{"formula": "Co₃NiSi₈ (cobalt nickel silicide)", "sg": "C2/m, No. 12", "xc": "LDA", "remark": "doubtful: it includes the strain energy of another functional's geometry", "formation enthalpy [eV per atom]": -0.60}
{"formula": "PtSe₂ (platinum selenide)", "case": "2D slab, in the unit cell of PtS₂", "xc": "PW91", "E_vac − E_VBM [eV]": 5.35}
{"formula": "Cs2SrV4O12", "sg": "P4/mmm", "case": "at 6 GPa", "xc": "GGA-PBEsol", "lowest zone-center optical phonon frequency (negative if imaginary) [1/cm]": -72.58, "mean electronic dielectric constant ε∞": 3.536, "zero-frequency electronic refractive index (directional average)": 1.881, "Δn (ne − no)": -0.016}
{"formula": "GeSiN₂O", "sg": "Cm, No. 8", "case": "uniaxially strained by +3% along [010]", "xc": "HSE06@PBE", "calculated VBM–CBM gap [eV]": 4.55}
{"formula": "Pt-Cu-In compound Pt₂CuIn", "sg": "P4/mmm, No. 123", "case": "uniaxially strained by -1% along [100]", "xc": "PW91", "density of electronic states g(E) within roughly 0.2 eV on either side of the Fermi level [states/eV per atom]": 0.273}
{"formula": "cubic BaNbO₃", "case": "under 6 GPa", "xc": "GGA-PBE", "volume per atom [Å³/atom]": 13.6, "experiment": "BaNbO3 (Pm-3m) at ambient pressure: volume = 13.18 Å³/atom (diffraction)"}
{"formula": "Al5P2As3", "sg": "R3m", "xc": "GFN1-xTB (tight binding)", "volume per atom [Å³/atom]": 21.5}
{"formula": "BaMnIn₄O₈ (barium manganese indium oxide)", "sg": "Imm2, No. 44", "xc": "PBE+U", "largest local spin magnetic moment μ_spin [Bohr magnetons]": 4.660}
{"formula": "CuAu-I ordered In₀.₅Ga₀.₅As", "sg": "P-4m2, No. 115", "case": "uniaxially strained by +2% along [110]", "xc": "HSE03", "remark": "doubtful: it includes the strain energy of another functional's geometry", "strain energy per atom [meV per atom]": 0.230}
{"formula": "Sr₂HfSnO₆ (strontium hafnium tin oxide)", "sg": "P4/mmm, No. 123", "xc": "r²SCAN", "remark": "doubtful", "hole effective mass mh* harmonically averaged over directions [m_0]": 1.353}
{"formula": "Mg3In3Si2", "sg": "Pm", "xc": "PET-MAD-S 1.6 (machine-learned potential)", "volume per atom [Å³/atom]": 22.3}
{"formula": "Pt-Cu-Al compound PtCuAl", "sg": "P3m1, No. 156", "xc": "EAM (force field)", "remark": "doubtful: it relaxed to a cell whose proportions differ from the given one's by over 8%", "bulk modulus K [GPa]": 147}